Relaxed structures from a DFT study of Ta on La's site in LaAlO3 (R-3c)

They can include metastable forms and reference structures, such as a clean host or a free molecule. Learned potentials proposed many of the starting structures, and made any amorphous part.

A periodic cell (Al16La15O48Ta, charge +2), relaxed in r2SCAN with forces of up to 0.10 eV/Å left:
80
Lattice="-5.3688 3.0997 8.7405 -5.3688 -3.0997 -8.7405 0 -6.1993 8.7405" pbc="T T T"
Ta -5.364 -3.435 -5.688
O -5.312 -4.244 -3.774
O -4.092 -1.972 -3.118
O -6.909 -2.29 -2.992
Al -5.382 -3.025 -2.213
O -3.962 -3.908 -1.293
La -5.334 -6.222 -1.06
O -6.59 -4.128 -1.132
La -8.048 -1.557 -1.067
La -2.722 -1.545 -1.142
O -5.465 -1.662 -0.877
Al -5.364 -9.271 -0.018
Al -5.375 0 0.012
O -5.11 -7.642 0.928
O -2.56 -2.967 0.94
O -7.915 -3.051 1.002
O -4.119 -5.172 1.081
La -5.367 -3.094 1.096
O -6.813 -5.603 1.238
O -4.059 -0.753 1.178
O -6.847 -0.566 1.199
O -9.623 -0.849 1.292
O -1.294 -0.475 1.356
Al -5.254 -6.234 2.155
Al -8.074 -1.58 2.19
Al -2.712 -1.545 2.195
O -1.121 -2.16 3.101
O -3.799 -6.73 3.188
O -3.956 -2.568 3.202
O -9.334 -2.521 3.216
O -6.176 -7.868 3.308
La -2.663 -4.659 3.281
La -8.073 -4.635 3.256
O -6.669 -2.215 3.262
La -5.313 -0.014 3.306
O -5.586 -4.799 3.379
O -8.663 -0.025 3.366
O -2.85 -0.18 3.507
Al -2.745 -7.71 4.378
Al -5.373 -3.117 4.379
Al -2.68 1.447 4.435
O -7.907 -6.109 5.236
O -2.463 -6.098 5.377
O -5.224 -1.499 5.377
La -5.381 -6.187 5.474
O -4.081 -3.938 5.491
O -6.769 -3.696 5.516
O -1.377 -3.6 5.474
La -8.047 -1.551 5.458
La -2.713 -1.55 5.532
O -6.849 0.649 5.455
O -4.168 0.987 5.504
O -9.472 -3.804 5.556
Al -8.037 -4.654 6.544
Al -2.676 -4.641 6.55
Al -5.395 -0.009 6.544
O -9.32 -5.651 7.569
O -3.971 -5.597 7.593
O -6.651 -5.448 7.568
O -1.287 -5.377 7.638
La -5.373 -3.129 7.618
O -6.637 -0.967 7.605
O -3.95 -0.719 7.599
O -2.808 -3.175 7.731
O -8.13 -3.204 7.776
O -5.547 1.484 7.77
Al -2.675 -1.585 8.742
Al -8.058 -1.545 8.71
O -5.275 -4.571 9.703
La -5.385 -0.095 9.742
La -2.706 -4.654 9.798
La -8.001 -4.611 9.844
O -6.789 -2.337 9.923
O -4.099 -2.171 9.853
Al -5.348 -3.13 10.916
O -3.798 -3.891 11.885
O -6.586 -4.14 11.988
O -5.458 -1.656 12.136
Al -5.346 -0.016 13.074
La -5.374 -3.109 14.216

A periodic cell (Al16La15O48Ta, atomic moments summing to 1.5 μB), relaxed in r2SCAN with forces of up to 0.12 eV/Å left:
80
Lattice="-5.3688 3.0997 8.7405 -5.3688 -3.0997 -8.7405 0 -6.1993 8.7405" pbc="T T T"
Al -5.377 -3.097 -8.709
Ta -5.047 -3.522 -4.88
Al -8.013 -1.572 -4.427
O -6.556 -2.554 -3.6
O -4.026 -2.359 -3.283
O -5.198 -4.729 -3.17
Al -5.379 -3.079 -2.115
O -6.781 -3.834 -1.169
O -5.554 -1.458 -1.226
La -5.362 -6.227 -1.06
La -8.091 -1.544 -1.086
La -2.671 -1.524 -1.079
O -4.071 -3.709 -0.929
Al -2.68 -4.645 0.012
O -6.657 -5.523 0.923
O -9.365 -0.953 0.897
O -4.058 -0.974 0.961
O -1.411 -0.816 0.952
O -5.263 -7.788 1.142
O -3.99 -5.446 1.107
La -5.366 -3.104 1.124
O -6.722 -0.72 1.142
O -7.909 -3.165 1.202
O -2.527 -3.191 1.267
Al -5.377 -6.235 2.189
Al -8.07 -1.542 2.158
Al -2.643 -1.494 2.184
O -5.487 -4.532 3.142
O -2.91 0.131 3.088
O -6.823 -6.816 3.224
La -5.329 0.026 3.24
O -8.422 0.056 3.191
La -8.043 -4.676 3.256
La -2.726 -4.678 3.266
O -9.43 -2.296 3.269
O -3.973 -2.303 3.315
O -4.039 -6.747 3.417
O -6.717 -2.14 3.388
O -1.217 -1.956 3.411
Al -2.705 -7.733 4.349
Al -5.36 -3.099 4.371
O -9.392 -4.063 5.32
O -4.031 -4.038 5.349
O -6.679 0.623 5.282
La -5.384 -6.22 5.422
O -6.714 -3.901 5.447
O -1.363 -3.847 5.434
La -7.956 -1.577 5.497
La -2.71 -1.554 5.455
O -3.931 0.701 5.489
O -7.895 -6.336 5.596
O -2.535 -6.288 5.557
O -5.262 -1.651 5.599
Al -2.692 -4.653 6.544
Al -5.363 -0.007 6.55
Al -8.048 -4.668 6.551
O -8.195 -3.013 7.521
O -2.821 -3.021 7.53
O -5.476 1.633 7.487
O -9.41 -5.409 7.627
O -4.034 -5.442 7.623
O -6.765 -0.722 7.626
O -1.338 -5.263 7.718
La -5.347 -3.134 7.675
O -6.73 -5.256 7.78
O -4.082 -0.651 7.798
Al -5.377 -6.189 8.738
Al -2.691 -1.545 8.738
O -6.673 -2.478 9.671
La -8.126 -4.66 9.836
La -2.621 -4.656 9.836
La -5.388 0.048 9.83
O -5.186 -4.718 9.924
O -3.976 -2.337 9.881
Al -5.374 -3.107 10.909
O -6.774 -3.917 11.936
O -5.557 -1.456 11.878
O -4.104 -3.716 12.195
Al -5.375 -0.078 13.11
La -5.369 -3.127 14.22

A periodic cell (Al16La15O48Ta, charge -2), relaxed in r2SCAN with forces of up to 0.36 eV/Å left:
80
Lattice="-5.3688 3.0997 8.7405 -5.3688 -3.0997 -8.7405 0 -6.1993 8.7405" pbc="T T T"
Ta -5.159 -3.907 -5.784
Al -8.023 -1.562 -4.379
Al -2.756 -1.572 -4.384
O -5.228 -4.496 -3.553
O -6.78 -2.252 -3.168
O -3.995 -2.104 -3.085
Al -5.37 -3.079 -2.259
O -6.695 -4.058 -1.247
La -5.348 -6.189 -1.065
O -4.036 -3.922 -1.147
La -8.04 -1.54 -1.108
La -2.715 -1.535 -1.116
O -5.499 -1.646 -0.941
Al -5.375 -9.273 0.003
Al -8.041 -4.654 -0.012
O -5.239 -7.616 0.931
O -7.858 -3.019 0.974
O -2.583 -3.003 0.959
O -9.345 -0.781 1.048
O -3.947 -0.721 1.039
O -6.681 -5.41 1.062
La -5.344 -3.127 1.067
O -4.013 -5.265 1.19
O -6.668 -0.602 1.257
O -1.226 -0.615 1.342
Al -5.372 -6.229 2.204
Al -7.974 -1.576 2.169
Al -2.698 -1.531 2.187
O -4.052 -2.446 3.125
O -6.774 -7.02 3.175
O -9.347 -2.545 3.188
O -4 -6.836 3.317
La -8.027 -4.678 3.273
La -2.686 -4.663 3.274
O -1.369 -2.359 3.306
O -6.71 -2.29 3.326
La -5.346 0.002 3.306
O -5.511 -4.683 3.354
O -8.382 -0.117 3.37
O -2.904 -0.06 3.375
Al -5.346 -3.093 4.372
La -5.379 -6.24 5.404
O -7.958 -6.105 5.368
O -2.483 -6.128 5.372
O -3.973 -3.872 5.406
O -5.2 -1.494 5.382
La -2.622 -1.505 5.42
O -6.727 0.706 5.4
O -9.372 -3.837 5.493
La -8.049 -1.563 5.465
O -6.674 -3.744 5.594
O -1.298 -3.711 5.631
O -4.043 0.922 5.574
Al -8.051 -4.65 6.575
Al -2.689 -4.648 6.559
Al -5.368 -0.014 6.556
O -9.449 -5.554 7.525
O -4.089 -5.561 7.472
O -6.718 -0.932 7.528
O -6.757 -5.462 7.683
O -1.414 -5.446 7.729
La -5.356 -3.111 7.655
O -4.018 -0.758 7.666
O -5.545 1.502 7.721
O -8.161 -3.187 7.774
O -2.842 -3.186 7.765
Al -5.362 -6.187 8.735
Al -8.04 -1.556 8.734
O -5.207 -4.562 9.714
O -6.701 -2.317 9.849
La -5.364 -0.005 9.827
La -8.115 -4.668 9.868
La -2.637 -4.638 9.886
O -3.989 -2.185 9.973
Al -5.373 -3.115 10.93
O -6.747 -4.091 11.883
O -4.064 -3.891 12.046
O -5.509 -1.667 12.178
Al -5.359 -0.069 13.159
La -5.37 -3.141 14.21

A periodic cell (Al16La15O48Ta, charge -2, atomic moments summing to 1.4 μB), relaxed in r2SCAN with forces of up to 0.17 eV/Å left:
80
Lattice="-5.3688 3.0997 8.7405 -5.3688 -3.0997 -8.7405 0 -6.1993 8.7405" pbc="T T T"
Ta -5.198 -3.895 -5.794
Al -8.02 -1.56 -4.38
Al -2.76 -1.567 -4.392
O -5.24 -4.484 -3.57
O -6.781 -2.247 -3.169
O -3.998 -2.092 -3.087
Al -5.373 -3.074 -2.265
O -6.693 -4.06 -1.247
O -4.041 -3.923 -1.157
La -5.362 -6.197 -1.058
La -8.039 -1.54 -1.114
La -2.712 -1.535 -1.119
O -5.494 -1.646 -0.94
Al -5.372 -9.271 0.002
Al -8.044 -4.649 -0.008
O -5.229 -7.621 0.942
O -7.864 -3.009 0.971
O -2.591 -2.992 0.958
O -6.688 -5.403 1.071
La -5.334 -3.117 1.075
O -9.38 -0.778 1.087
O -3.97 -0.724 1.066
O -4.025 -5.256 1.176
O -6.688 -0.586 1.233
O -1.245 -0.603 1.331
Al -5.369 -6.228 2.206
Al -7.971 -1.56 2.163
Al -2.702 -1.53 2.194
O -6.775 -7.007 3.177
O -9.357 -2.513 3.193
O -4.033 -2.459 3.151
O -3.984 -6.833 3.294
La -8.036 -4.68 3.279
La -2.707 -4.665 3.276
O -6.701 -2.283 3.299
O -1.358 -2.338 3.299
La -5.341 0.018 3.292
O -5.511 -4.682 3.36
O -8.385 -0.109 3.368
O -2.878 -0.068 3.395
Al -5.358 -3.089 4.371
La -5.383 -6.236 5.408
O -7.969 -6.1 5.363
O -2.501 -6.114 5.362
O -4.004 -3.864 5.44
O -5.222 -1.481 5.372
La -2.666 -1.511 5.438
O -6.731 0.732 5.41
O -9.398 -3.83 5.505
La -8.051 -1.535 5.465
O -6.707 -3.722 5.569
O -1.327 -3.697 5.623
O -4.051 0.927 5.567
Al -8.054 -4.643 6.568
Al -2.695 -4.646 6.564
Al -5.376 -0.007 6.555
O -9.414 -5.566 7.549
O -4.066 -5.573 7.492
O -6.717 -0.923 7.535
La -5.361 -3.108 7.645
O -6.733 -5.446 7.656
O -1.39 -5.442 7.707
O -4.014 -0.763 7.65
O -5.528 1.502 7.727
O -8.159 -3.185 7.775
O -2.833 -3.183 7.772
Al -5.361 -6.183 8.734
Al -8.047 -1.546 8.731
O -5.219 -4.551 9.707
La -5.368 -0.005 9.817
La -8.087 -4.64 9.87
La -2.648 -4.638 9.881
O -6.713 -2.307 9.856
O -3.996 -2.173 9.973
Al -5.374 -3.106 10.928
O -6.732 -4.078 11.891
O -4.056 -3.888 12.035
O -5.514 -1.66 12.178
Al -5.38 -0.071 13.166
La -5.375 -3.139 14.219

A periodic cell (Al16La15O48Ta, charge -1, atomic moments summing to 0.8 μB), relaxed in r2SCAN with forces of up to 0.16 eV/Å left:
80
Lattice="-5.3688 3.0997 8.7405 -5.3688 -3.0997 -8.7405 0 -6.1993 8.7405" pbc="T T T"
Ta -5.186 -3.9 -5.798
Al -8.02 -1.566 -4.38
Al -2.754 -1.575 -4.39
O -5.236 -4.482 -3.582
O -6.776 -2.249 -3.168
O -3.986 -2.104 -3.079
Al -5.368 -3.083 -2.264
O -6.69 -4.068 -1.249
O -4.042 -3.946 -1.159
La -5.355 -6.207 -1.055
La -8.036 -1.551 -1.112
La -2.712 -1.531 -1.117
O -5.483 -1.661 -0.933
Al -5.375 -9.276 0.001
Al -8.04 -4.654 -0.009
O -5.213 -7.63 0.948
O -2.591 -2.989 0.947
O -7.84 -3.025 0.987
O -6.678 -5.421 1.054
La -5.333 -3.125 1.071
O -9.371 -0.795 1.072
O -3.951 -0.713 1.052
O -4.016 -5.258 1.186
O -6.669 -0.599 1.251
O -1.236 -0.603 1.34
Al -5.366 -6.233 2.206
Al -7.965 -1.57 2.167
Al -2.697 -1.531 2.19
O -4.041 -2.46 3.131
O -6.779 -7.016 3.169
O -9.358 -2.52 3.189
O -3.986 -6.821 3.316
La -8.035 -4.686 3.281
O -5.526 -4.68 3.347
La -2.691 -4.671 3.278
O -1.354 -2.35 3.295
O -6.707 -2.274 3.33
La -5.33 0.01 3.297
O -8.4 -0.111 3.358
O -2.881 -0.077 3.4
Al -5.348 -3.096 4.372
La -5.39 -6.257 5.397
O -7.968 -6.1 5.355
O -2.474 -6.132 5.376
O -3.979 -3.885 5.406
O -5.19 -1.497 5.384
La -2.645 -1.511 5.44
O -6.722 0.7 5.387
O -9.38 -3.82 5.504
La -8.05 -1.544 5.464
O -6.682 -3.737 5.59
O -1.308 -3.705 5.633
O -4.046 0.926 5.574
Al -8.05 -4.653 6.572
Al -2.692 -4.651 6.562
Al -5.373 -0.012 6.555
O -9.432 -5.57 7.535
O -4.088 -5.571 7.468
O -6.719 -0.933 7.525
O -6.748 -5.469 7.669
O -1.409 -5.434 7.735
La -5.355 -3.104 7.651
O -4.014 -0.745 7.67
O -5.557 1.505 7.716
O -8.15 -3.2 7.787
O -2.853 -3.179 7.759
Al -5.359 -6.19 8.734
Al -8.042 -1.553 8.731
O -5.223 -4.551 9.698
La -5.368 -0.004 9.814
La -8.09 -4.663 9.871
La -2.648 -4.637 9.889
O -6.706 -2.302 9.86
O -3.985 -2.178 9.982
Al -5.371 -3.112 10.929
O -6.739 -4.086 11.883
O -4.063 -3.9 12.039
O -5.506 -1.67 12.187
Al -5.372 -0.074 13.166
La -5.363 -3.145 14.218

A periodic cell (Al16La15O48Ta, charge +1, atomic moments summing to 0.8 μB), relaxed in r2SCAN with forces of up to 0.21 eV/Å left:
80
Lattice="-5.3688 3.0997 8.7405 -5.3688 -3.0997 -8.7405 0 -6.1993 8.7405" pbc="T T T"
Ta -5.213 -3.831 -5.77
Al -8.012 -1.559 -4.372
Al -2.762 -1.556 -4.377
O -5.271 -4.392 -3.696
O -6.766 -2.195 -3.142
O -4.01 -2.073 -3.085
Al -5.367 -3.058 -2.253
O -6.68 -4.074 -1.266
O -4.03 -3.969 -1.206
La -8.02 -1.549 -1.126
La -2.727 -1.525 -1.122
La -5.347 -6.215 -1.034
O -5.454 -1.677 -0.89
Al -5.367 -9.28 -0.003
Al -8.03 -4.663 -0.015
O -2.566 -2.976 0.937
O -5.194 -7.671 1.011
O -7.874 -3.023 0.978
O -6.682 -5.426 1.06
La -5.334 -3.139 1.079
O -3.942 -0.68 1.105
O -4.021 -5.253 1.17
O -9.443 -0.816 1.163
O -6.703 -0.584 1.251
O -1.194 -0.58 1.404
Al -5.363 -6.227 2.211
Al -7.967 -1.574 2.152
Al -2.694 -1.54 2.194
O -9.437 -2.466 3.132
O -6.758 -7.015 3.189
O -4.004 -2.462 3.158
O -1.247 -2.31 3.224
O -3.981 -6.812 3.312
La -8.023 -4.695 3.282
O -5.516 -4.666 3.337
La -2.708 -4.69 3.287
O -6.733 -2.267 3.32
La -5.295 0.012 3.3
O -8.526 -0.107 3.357
O -2.759 -0.107 3.45
Al -5.358 -3.095 4.369
O -8.025 -6.078 5.333
La -5.401 -6.226 5.414
O -2.465 -6.119 5.378
O -3.993 -3.883 5.425
O -5.212 -1.497 5.372
O -6.745 0.691 5.397
O -9.391 -3.761 5.51
La -8.042 -1.551 5.472
La -2.68 -1.533 5.479
O -6.697 -3.744 5.568
O -1.32 -3.676 5.608
O -4.055 0.919 5.567
Al -5.376 -0.02 6.544
Al -8.055 -4.651 6.565
Al -2.683 -4.651 6.566
O -4.063 -5.577 7.494
O -9.416 -5.583 7.56
O -6.733 -5.503 7.627
La -5.361 -3.159 7.619
O -6.691 -0.947 7.551
O -1.386 -5.441 7.738
O -4.015 -0.769 7.661
O -8.125 -3.216 7.794
O -2.834 -3.185 7.761
O -5.543 1.478 7.759
Al -5.358 -6.195 8.742
Al -8.049 -1.563 8.72
O -5.255 -4.549 9.684
La -5.386 -0.124 9.727
La -8.059 -4.636 9.852
La -2.657 -4.623 9.878
O -6.707 -2.29 9.878
O -4.001 -2.179 9.965
Al -5.371 -3.131 10.931
O -6.736 -4.112 11.891
O -4.046 -3.946 12
O -5.483 -1.678 12.184
Al -5.38 -0.089 13.157
La -5.357 -3.157 14.21

A periodic cell (Al16La15O48Ta, charge +2), relaxed in r2SCAN with forces of up to 0.18 eV/Å left:
80
Lattice="-5.3688 3.0997 8.7405 -5.3688 -3.0997 -8.7405 0 -6.1993 8.7405" pbc="T T T"
Ta -5.367 -3.099 -4.903
O -5.073 -4.509 -3.383
O -6.737 -2.641 -3.379
O -4.286 -2.14 -3.38
Al -5.367 -3.102 -2.051
La -5.344 -6.244 -1.068
O -6.59 -4.086 -1.081
O -3.906 -3.668 -1.08
O -5.604 -1.556 -1.078
La -8.101 -1.549 -1.073
La -2.651 -1.508 -1.069
Al -8.042 -4.674 0.016
Al -2.67 -4.633 0.017
Al -5.392 -0.001 0.017
O -5.144 -7.703 0.957
O -9.464 -0.991 0.958
O -1.493 -0.603 0.959
O -4.124 -5.229 1.071
O -7.837 -3.111 1.067
La -5.372 -3.105 1.137
O -4.145 -0.96 1.072
O -6.825 -5.648 1.201
O -2.434 -3.087 1.199
O -6.843 -0.567 1.202
Al -5.303 -6.26 2.16
Al -8.137 -1.58 2.161
Al -2.666 -1.465 2.16
O -3.854 -6.751 3.222
O -9.283 -2.596 3.224
O -2.968 0.029 3.227
O -6.32 -7.591 3.318
O -5.555 -4.706 3.312
La -2.7 -4.665 3.253
La -8.049 -4.627 3.253
O -3.885 -2.468 3.31
O -6.66 -2.137 3.309
O -0.998 -1.671 3.314
O -8.787 -0.04 3.317
La -5.342 -0.009 3.255
Al -2.717 -7.703 4.349
Al -10.679 -3.097 4.348
Al -2.707 1.495 4.348
Al -5.368 -3.103 4.382
O -7.8 -6.252 5.386
O -1.424 -3.621 5.384
O -6.886 0.577 5.387
O -2.538 -6.203 5.457
La -5.364 -6.104 5.509
O -9.476 -4.002 5.462
O -4.096 -3.986 5.48
O -6.771 -3.762 5.478
La -7.972 -1.613 5.512
O -5.239 -1.555 5.475
La -2.773 -1.592 5.504
O -4.095 0.905 5.462
Al -8.044 -4.668 6.543
Al -2.676 -4.635 6.542
Al -5.387 -0.004 6.543
O -9.31 -5.604 7.56
O -3.953 -5.569 7.64
O -1.232 -5.264 7.557
O -8.214 -3.098 7.642
O -3.941 -0.645 7.64
O -5.562 1.557 7.563
O -6.649 -5.307 7.658
La -5.372 -3.099 7.7
O -2.821 -3.112 7.66
O -6.637 -0.895 7.656
La -2.679 -4.679 9.801
La -8.079 -4.645 9.793
O -5.182 -4.649 9.824
O -6.804 -2.491 9.826
O -4.12 -2.167 9.826
La -5.353 0.01 9.796
Al -5.37 -3.102 10.907
O -6.629 -4.101 11.994
O -3.879 -3.697 11.995
O -5.599 -1.517 11.998
La -5.369 -3.107 14.196
Al -5.369 -3.101 17.469

A periodic cell (Al40La39O120Ta, charge +2), relaxed in r2SCAN:
200
Lattice="-2.6844 -4.6495 13.1107 8.0532 7.7492 8.7405 -13.4219 1.5498 4.3702" pbc="T T T"
O -2.982 0.028 3.244
O -0.957 1.715 3.318
O 1.514 2.581 3.255
Ta -0.002 0.002 3.814
Al -13.419 1.549 4.381
Al -2.708 1.5 4.357
Al -8.058 1.562 4.39
O -1.367 0.465 5.349
O 1.08 0.956 5.351
O -2.42 3.047 5.41
O -6.789 0.654 5.479
O -4.076 0.925 5.492
La -5.371 3.109 5.458
O 2.848 3.063 5.514
La 0.012 3.199 5.495
O -9.515 0.994 5.572
Al -5.371 0.002 6.564
Al -2.675 4.649 6.554
Al 2.693 4.659 6.572
Al -0.003 0.003 6.666
O -1.25 -0.949 7.625
O -3.946 -0.648 7.64
La -7.992 1.54 7.644
O -0.205 1.555 7.632
O -9.334 3.621 7.619
O -3.939 3.715 7.622
O 1.417 3.737 7.65
O -6.636 4.003 7.644
O -1.265 4.02 7.649
La 5.384 6.214 7.644
O -6.647 -0.904 7.652
O -9.363 -0.543 7.697
O -11.468 1.528 7.685
O -5.51 1.544 7.662
La -2.726 1.564 7.702
O 4.11 4.046 7.703
Al -2.689 -1.558 8.741
Al -8.055 -1.544 8.747
Al -10.77 3.149 8.732
Al -5.376 3.102 8.744
Al -0.011 3.106 8.747
O -13.14 0.139 9.718
O 6.564 7.14 9.731
O -1.424 -2.45 9.833
O -4.118 -2.182 9.819
O -2.527 0.012 9.811
O -9.582 2.114 9.775
O -4.118 2.179 9.844
O 1.257 2.178 9.823
O -6.825 2.468 9.821
O -1.435 2.477 9.834
O -5.206 4.646 9.826
La -8.046 4.664 9.837
La -2.683 4.662 9.844
O 0.166 4.655 9.828
La 2.678 4.654 9.835
O -1.421 6.844 9.836
O 3.918 6.787 9.821
O 1.25 7.129 9.85
La -10.663 -0.06 9.864
O -7.895 -0.009 9.855
La -5.372 -0.014 9.854
La -0.008 -0.001 9.88
Al -8.06 1.545 10.921
Al -2.684 1.549 10.937
Al 2.677 1.543 10.929
Al -5.371 6.203 10.915
Al -0.005 6.197 10.931
Al 5.38 6.278 10.908
O -3.932 -3.728 11.979
La -8.037 -1.563 12.036
La -2.684 -1.573 12.015
O -0.156 -1.557 12.027
O -10.896 -1.545 12.021
O -5.521 -1.548 12.023
O -9.306 0.637 12.027
O 1.42 0.634 12.016
O -11.977 0.947 11.998
O -6.617 0.934 12.016
O -1.247 0.918 12
O -8.253 3.115 11.974
La -5.37 3.104 12.023
O -2.856 3.092 12.029
La 0.003 3.102 12.02
O 2.543 3.104 12.011
O -6.641 5.29 12.012
O -1.253 5.264 12.002
O -3.948 5.566 12.018
O 1.45 5.557 12.007
La 2.652 7.745 12.008
O -5.546 7.754 11.977
La -2.696 7.755 12.012
O -3.926 0.609 12.053
La -10.709 3.122 12.066
O 4.214 5.278 12.067
O -0.175 7.738 12.071
Al -10.734 0.003 13.118
Al -5.369 -0.012 13.127
Al -0.002 0.004 13.115
Al 2.69 4.643 13.114
Al -8.037 4.66 13.122
Al -2.676 4.65 13.108
O -2.459 -3.055 14.102
O -4.093 8.309 14.097
La -10.733 -3.094 14.212
O -7.879 -3.105 14.213
La -5.352 -3.134 14.182
O -9.481 -0.918 14.215
O -12.168 -0.624 14.195
O -6.816 -0.621 14.181
O -1.448 -0.589 14.191
La -8.058 1.539 14.194
O -5.194 1.537 14.216
La 2.678 1.543 14.209
O -10.58 1.552 14.201
La -2.687 1.552 14.194
O 0.168 1.554 14.2
O -6.793 3.695 14.159
O -1.42 3.728 14.195
O 3.94 3.738 14.215
O -9.471 4.008 14.199
O -4.104 4.027 14.216
O 1.262 4.012 14.2
La -5.343 6.23 14.173
O -2.464 6.2 14.186
La 0.008 6.197 14.203
O 2.821 6.204 14.204
La 5.279 6.162 14.233
O -4.149 -0.992 14.308
O -7.802 6.193 14.315
Al -13.422 -1.553 15.293
Al -8.032 -1.55 15.293
Al -2.62 -1.595 15.279
Al -5.384 3.123 15.282
Al -0.004 3.102 15.286
Al -2.757 7.716 15.276
O -14.675 -2.485 16.348
O -9.28 -2.473 16.399
O -11.988 -2.2 16.379
O -6.522 -2.142 16.36
O -2.912 -0.075 16.432
La -10.73 -0.002 16.393
O -8.199 -0.006 16.396
La 0.012 0.041 16.377
La -5.395 0.065 16.375
O -6.647 2.211 16.382
O -1.294 2.175 16.369
O -9.329 2.445 16.392
O -3.979 2.475 16.406
O 1.402 2.459 16.396
La -8.094 4.595 16.38
La -2.666 4.617 16.372
La 2.668 4.637 16.406
O 5.205 4.641 16.387
O -5.621 4.722 16.353
O -0.173 4.67 16.375
O -3.898 6.699 16.352
O -6.37 7.615 16.426
Al 2.68 1.54 17.481
Al -8.055 1.55 17.484
Al -2.698 1.553 17.486
Al -5.313 6.206 17.462
La -13.451 -1.54 18.548
O -10.547 -1.529 18.546
O -6.797 5.682 18.512
O -12.166 0.634 18.581
O -6.772 0.624 18.562
O -1.41 0.65 18.566
O -9.464 0.926 18.587
O -4.1 0.919 18.591
O 1.263 0.894 18.579
O -7.875 3.12 18.561
La -5.367 3.095 18.583
O -2.533 3.107 18.571
La -0.005 3.096 18.588
O 2.832 3.091 18.569
O -4.134 5.312 18.604
O 1.261 5.282 18.573
O -1.417 5.545 18.575
Al -10.746 -0.016 19.66
Al -2.685 4.643 19.673
Al 2.687 4.647 19.661
Al -8.062 4.655 19.662
O -9.326 3.718 20.744
O -6.619 4.031 20.719
O -10.921 1.518 20.768
La -8.059 1.55 20.759
O -5.537 1.551 20.755
La -2.687 1.567 20.778
O -0.183 1.562 20.751
O -3.948 3.736 20.756
O 1.424 3.74 20.766
O -1.264 4.016 20.769
La -5.369 6.162 20.805
Al -5.37 3.097 21.846
Al -0.002 3.095 21.856
O -9.476 2.171 22.922
O -6.79 2.471 22.93
O -5.206 4.667 22.907
La -8.065 4.649 22.959
